At the DFT (r2SCAN) level, TlCN (space group R3m, #160) shows an ε(0) of 28.
At the Boltzmann equation in PET-MAD (on a structure that the potential relaxed and DFT didn't) level, SrLaAlO4 (space group I4mm) (temperature: 600) shows a direction-averaged lattice thermal conductivity at 600 K from the phonon BTE with a machine-learning interatomic potential of 4.10 W/(m·K), a BTE-calculated κ_latt in the direction of easiest heat flow at 600 K (ML interatomic potential) of 4.70 W/(m·K), a lowest directional lattice thermal conductivity at 600 K from the Boltzmann transport equation with a machine-learning interatomic potential of 2.70 W/(m·K), a ratio of largest to smallest principal lattice thermal conductivity at 600 K from the phonon Boltzmann equation with a machine-learnt potential of 1.74, an average lattice thermal conductivity without isotope scattering at 600 K from the Boltzmann transport equation with a machine-learned interatomic potential of 4.10 W/(m·K) and an average phonon linewidth as a percentage of frequency at 600 K from a BTE calculation with a machine learning potential (MLP) of 5.6 %.
At the r2SCAN+rVV10 level, PuCl4 (space group I41/amd) shows a net spin moment of 0.8 μ_B/atom.
According to rev-vdW-DF2, Ca(OCN)2 (space group C2/m, #12) has a ρ of 2.03 g/cm^3 and an energy above the lowest-energy combination of other phases of 165 meV/atom.
According to DFT (r2SCAN), PdCu3H (space group Pm-3m, #221) has a mean atomic volume of 10 Å3/atom.
According to DFT (r2SCAN), Sc2RuRh5C (space group I4mm, #107) has a total solar absorptance of a smooth, flat surface of 40 %, a −ε′/ε″ (633 nm) of 0.00, a power reflection coefficient at 633 nm of 46 %, a light transmittance τ_v of a layer of thickness 10 nm under daylight illumination of 24 %, a polarization-dependent reflectance difference (633 nm) of 0 points and an avg. imaginary dielectric constant from band-to-band transitions (800–2500 nm) of 42.4.
At the DFT (PBEsol) level, TaIr2Zn (space group I4/mmm, #139) shows a net spin moment of 0.0 μ_B/atom.
At the DFT (r2SCAN) level, CaTaN2 (space group P6_3/mmc, #194) shows a spectral width of the transparent region above the lowest plasmon frequency of 0.00 eV, a width of the spectral range with hyperbolic behavior of 0.44 eV, a metric chroma (C*) of 12, a L* of 54, an a* (redness/greenness) of 7 and a CIE 1976 colour parameter b* of -9.
According to PBEsol, harmonic, Zr2N (space group P4_2/mnm, #136) has a softest optical mode frequency at q = 0 in GGA-PBEsol (negative if unstable) of 48 1/cm, a PBEsol wavenumber of the highest mode at q = 0 with no LO-TO correction of 551 1/cm, a PBEsol-calculated frequency of the lowest-lying cell-doubling phonon (negative for an unstable mode) of 98 1/cm, a PBEsol frequency of the most unstable phonon mode (negative, or 0 if no mode is unstable) of 0 1/cm, a maximum phonon frequency (PBEsol) of 551 1/cm and a mean vibrational frequency calculated with the PBEsol functional of 287 1/cm.
At the DFT (PBEsol) level, Hf3Mo2ReGe3 (space group Amm2, #38) shows a ΔH_f of -0.5 eV/atom.
According to r2SCAN+rVV10, La3SnSb (space group Cmmm, #65) has a mean atomic volume of 33 Å3/atom.
At the DFT (r2SCAN) level, ReAsO6 (space group R-3, #148) shows a net spin moment of 0.0 μ_B/atom.
At the hybrid DFT (HSE06) level, Pb2OF2 (space group P4_2/mcm, #132) shows a calculated lowest direct bandgap of 3.99 eV.
At the r2SCAN+rVV10 level, Cs2AuOH (space group P2_1/m, #11) shows a mean atomic volume of 29 Å3/atom.
According to hybrid DFT (HSE06), ordered GeI0.5Cl3.5 (space group R3, #146) has a calculated lowest direct bandgap of 3.89 eV.
At the DFT (r2SCAN) level, Pd6SnTe2 (space group I4mm, #107) shows a width of the spectral range with hyperbolic behavior of 0.00 eV, a metric chroma (C*) of 4, a L* of 83, an a* (redness/greenness) of 0.00, a CIE 1976 colour parameter b* of 4 and a minimum plasma frequency over polarization directions of 1.82 eV.
According to DFT (PBE), indium monotelluride (space group R-3m, #166) has a mean atomic volume of 33 Å3/atom. When InTe (Fm-3m) is measured, the volume is 29.22 Å³/atom (diffraction).
At the r2SCAN+rVV10 level, PbLa2S4 (space group Cc, #9) shows an ε(0) of 42.
At the DFT (r2SCAN) level, Li4UO5 (space group I4/m) shows a ΔH_f of -2.7 eV/atom. Experimentally, it has a formation enthalpy of -2639.4 kJ/mol, or -2.7356 eV/atom (298.15 K, solution calorimetry).
At the DFT (r2SCAN) level, ordered Ga0.5Al0.5 (space group Aem2, #39) shows a ΔH_f of 0.1 eV/atom.
At the DFT (r2SCAN) level, Ca3Rh(CN)3 (space group P6_3/m, #176) shows a net spin moment of 0.0 μ_B/atom.
At the r2SCAN+rVV10 level, Sr2PbO3 (space group Immm) shows a net spin moment of 0.0 μ_B/atom.
At the DFT (r2SCAN) level, antifluorite dirubidium oxide shows a ρ of 4.04 g/cm^3, an energy above the lowest-energy combination of other phases of -142 meV/atom and a cohesive energy of the solid of 2.50 eV/atom. When it is measured, the density is 4 g/cm³ and the cohesive energy is 179.8 kcal/mol (experimental atomization energy per formula unit).
According to r2SCAN+rVV10, ordered YBr1.5Cl1.5 (space group R3, #146) has a ρ of 3.38 g/cm^3, an energy above the lowest-energy combination of other phases of 11 meV/atom and a cohesive energy of the solid of 4.54 eV/atom.
At the hybrid DFT (HSE06) level, RbBiS2 (space group R-3m, #166) shows a net spin moment of 0.0 μ_B/atom.
According to hybrid DFT (HSE06), BaPb2V2O8 (space group R-3m, #166) has a calculated lowest direct bandgap of 4.58 eV.
According to DFT (r2SCAN), filled skutterudite LaRu4As12 (space group Im-3) has a mean atomic volume of 18 Å3/atom.
According to DFT (r2SCAN), Sr2ZnTeO6 (space group C2/m) (remark: without LO-TO splitting) has a highest phonon wavenumber at q = 0 (without LO–TO splitting) of 737 1/cm.
According to DFT (r2SCAN), ScMoC2 (space group Cmcm, #63) has a ΔH_f of -0.5 eV/atom.
At the r2SCAN+rVV10 level, K2In2Al3F13 (space group Cmmm, #65) shows a ρ of 3.76 g/cm^3 and a cohesive energy of the solid of 4.82 eV/atom.
At the DFT (r2SCAN) level, CsSnO(BO3) (space group P-62m, #189) shows a ΔH_f of -2.1 eV/atom.
At the LDA against the same mixture level, SrNiSb (space group P-6m2, #187) (compare: mixture) shows a formation energy with respect to competing phases (LDA) of 27 meV/atom.